Calculated properties

crystal & space group & case & experiment & theory & remark & result \\
\hline
monoclinic MgNa4Si2Se6 & C2, monoclinic & -2% uniaxial strain along [100] & - & MS1 & doubtful & orientationally averaged effective hole mass (harmonic average) 1.541 mₑ \\
beta-ZrSi & Cmcm & +1.5% uniaxial strain along [100] & unstrained ZrSi (Cmcm): volume = 17.49 Å³/atom (diffraction) & HSE06 & - & average volume per atom 17.6 Å^3/atom \\
fluorite-type PtSn2 & Fm-3m & -0.75% biaxial strain in the (111) plane & - & r²SCAN & - & DOS within ~0.2 eV of EF 0.315 states/eV per atom; ⟨vF⟩ 9.222 10⁵ m/s; energy relative to the unstrained structure 0.807 meV/atom; mean in-plane stress (negative in compression) -0.708 GPa \\
tetragonal ScNdOS2 & P4/nmm, tetragonal & - & - & HSE06 & - & magnetic moment per atom 0.59 Bohr magnetons per atom \\
anti-CdCl2-type Cs2O & R-3m, rhombohedral & +1.5% biaxial strain in the (0001) plane & - & PBEsol & - & energy relative to the unstrained structure 1.096 meV/atom; mean in-plane stress (negative in compression) 0.389 GPa \\
rhombohedral Ge3ZnS4 & R-3m, rhombohedral & - & - & r2SCAN+SOC & doubtful: it includes the strain energy of another functional's geometry & formation energy from the elements -0.27 eV/atom \\
cubic Pu4SeS3 & Pm-3m, cubic & +1.6% biaxial strain in the (001) plane & - & HSE06 & - & DOS within ~0.2 eV of EF 0.358 states/eV per atom; electron spin polarization in an energy window around EF 58.60 %; largest local magnetic moment (spin contribution) 5.141 Bohr magnetons \\
orthorhombic SnSr2Sb2 & Cmc21, orthorhombic & - & - & PBEsol & - & formation energy from the elements -0.75 eV/atom \\
tetragonal Rh2UGe2 & P4/nmm, tetragonal & - & - & HSE06 & not the ground state & DOS within ~0.2 eV of EF 0.347 states/eV per atom; electron spin polarization in an energy window around EF 8.44 %; largest local magnetic moment (spin contribution) 2.151 Bohr magnetons \\
hexagonal BaP & P-6m2, hexagonal & - & - & LDA & - & formation energy from the elements -0.98 eV/atom \\
monoclinic Ga4In3Sb6As & Cm, monoclinic & - & - & PET-OMat-S (machine-learned potential) & - & Debye temperature from elastic constants 219.1 K \\
Hf5MoCu2 & I4/mmm & - & - & MACE-MPA-0 (machine-learned potential) & - & modulus of rigidity (Hill average) 29.29 GPa; VRH Young's modulus 81.60 GPa; elastic tensor component C11 164.8 GPa; elastic tensor component C12 96.51 GPa; elastic tensor component C13 121.4 GPa; elastic tensor component C33 135.9 GPa \\
CsTlCu2Br4 & I222 & - & - & PET-MAD-S 1.6+D3(BJ) (machine-learned potential) & - & bulk elastic modulus 13 GPa \\
CsInTe2 & Ama2 & - & - & TPSS & doubtful: it includes the strain energy of another functional's geometry & formation energy from the elements -0.73 eV/atom \\
trigonal Al4Ga2P3As3 & P3m1, trigonal & - & - & HSE06 & doubtful: it includes the strain energy of another functional's geometry & formation energy from the elements -0.60 eV/atom \\
rhombohedral Al7As5Sb2 & R3m, rhombohedral & - & - & PBEsol & - & calculated lowest direct bandgap 0.575 eV \\
monoclinic CdCu2SiS3Se & Cm, monoclinic & - & - & MACE-MPA-0 (machine-learned potential) & - & formation energy from the elements -0.48 eV/atom \\
orthorhombic GaNaTe2 & Cccm, orthorhombic & - & - & HSE06 & - & average volume per atom 32.2 Å^3/atom \\
monoclinic B4SbAsP2 & Pm, monoclinic & +4.5% shear strain between [010] and [001] & - & TASK & - & calculated bandgap 0.48 eV \\
anti-B-sesquioxide-type Mg3N2 & C2/m, monoclinic & - & - & PBEsol & - & conduction-band effective mass 0.17 mₑ \\
tetragonal Zn2Ir2La & I4/mmm, tetragonal & - & - & SevenNet-l3i5 (machine-learned potential) & without LO-TO splitting & highest-frequency Γ mode without LO–TO splitting 226 cm⁻¹ \\
ScPS2Se2 & P1 & - & - & HSE06 & - & bulk elastic modulus 25 GPa \\
trigonal Ru2Ta3CN4 & P3m1, trigonal & - & - & HSE06 & - & formation energy from the elements -0.28 eV/atom \\
cubic SnNb & P213, cubic & - & - & r2SCAN+rVV10 & - & DOS within ~0.2 eV of EF 0.427 states/eV per atom \\